| crystal | symmetry | case | method | remark | calculated energy band gap [eV] | experiment |
|---|---|---|---|---|---|---|
| Ca3Al2P4 (calcium aluminum phosphide) | C2/c | - | HSE06 | - | 1.9 | - |
| LaSiBO5 | P3_1 | - | HSE06 | - | 7.2 | - |
| spinel ZnGa2O4 | Fd-3m | - | DD-RSH-CAM with spin-orbit coupling | - | 5.9 | - |
| intermetallic ThAl12 | I4/mmm | - | r2SCAN | - | 0.0 | - |
| CaC2S2O6F6 | R-3 | - | HSE06 | - | 8.6 | - |
| SnZn12Si5O24 | P1 | - | r2SCANh | - | 4.0 | - |
| RbY2CuS4 (rubidium yttrium copper sulfide) | Cmcm | - | an optimally tuned hybrid with spin-orbit coupling | - | 2.6 | - |
| intermetallic Ca4Cu3Al | Cm | - | r2SCAN | - | 0.0 | - |
| Dy2Mo3O12 | P-421m | - | HSE06 | 4f levels left out | 5.2 | - |
| ordered In2Te0.75Se4S0.25 | I4/m | - | G0W0 with spin-orbit coupling | - | 2.2 | - |
| Mg7Sc16VO32 (magnesium scandium vanadium oxide) | P-43m | - | r2SCAN0 | - | 3.3 | - |
| KBS2 | R-3c | start: r²SCAN | GW (G0W0 from r2SCAN) | - | 5.0 | - |
| DyFe4Al8 | I4/mmm | - | r2SCAN | 4f levels left out | 0.0 | - |
| intermetallic BaMg3In9 | C2/m | - | r2SCAN | - | 0.0 | - |
| Ti7GeV16O56 | R-3 | - | r2SCAN | - | 2.5 | - |
| Y2CS | R-3m | - | r2SCAN+rVV10 | - | 0.1 | - |
| CaGeF6 | R-3 | - | r2SCAN | - | 7.5 | - |
| ordered Bi2Te1.5Se1.5 | R3m | - | HSE06+D3 | - | 0.4 | - |
| Sb2Se2S | R-3m | - | HSE06+D3 | - | 0.0 | Sb2Se2S (alloy, Pnma): band gap 1.25 eV (nanostructure, optical absorption) |
| Sm7Cs8Ge8SbSe32 | P1 | - | HSEsol | 4f levels left out | 2.5 | - |
| Mg2P2Se6 | R-3 | - | evGW0 | - | 3.8 | - |
| UZrC2 | R-3m | - | LDA | - | 0.0 | - |
| Sr5Nb4O15 (strontium niobium oxide) | P-3c1 | - | HSE06 | - | 4.4 | band gap 4.04 eV (powder, diffuse reflectance onset) |
| Sb2Te2S | R-3m | - | HSE06 | - | 0.3 | - |